The (10-10) surface of CsIBr2 (R-3m) (3.7 Å film) was studied in r2SCAN+D4+SOC (remark: doubtful: a label or description may not fit the structure that was computed), where its calculated minimum vertical band gap equals 2.767 eV. Within SCAN+rVV10, a Pb1 Sn2 Te3(010) slab (Immm) (12.7-Å-thick slab) is found to have a calculated minimum vertical band gap of 0.663 eV. Pb2 Se1 Te1 (P4/nmm) was studied in HSE12, where its calculated minimum vertical band gap equals 0.964 eV. Experimentally, PbSe0.5Te0.5 (alloy, Fm-3m) has a band gap of 0.3 eV (300 K, optical gap). Within DFT (PBEsol), the (110) surface of pyrite-type RuS2 (Pa-3) (7.9 Å film) is found to have a calculated minimum vertical band gap of 0.207 eV. Experimentally, bulk RuS2 (Pa-3) has a smallest direct gap of 1.85 eV. a B2 N1 P1(100) slab (Pmn2_1) (12.9-Å-thick slab) was studied in HISS, where its calculated minimum vertical band gap equals 2.551 eV. Within GW (G0W0@r2SCAN), Ge2 S1 Se1 (P2_1/c) is found to have a calculated minimum vertical band gap of 1.437 eV. When Ge2 S1 Se1 (alloy, Pnma) is measured, the smallest direct gap is 1.38 eV (polarised absorption and photoreflectance). Within rev-vdW-DF2, the (100) surface of Cs2CaI4 (I4/mmm) (15.1 Å film) is found to have a calculated minimum vertical band gap of 3.496 eV. The (100) surface of KInTe2 (I4/mcm) (17.1 Å film) was studied in PBEsol+D3, where its calculated minimum vertical band gap equals 1.280 eV.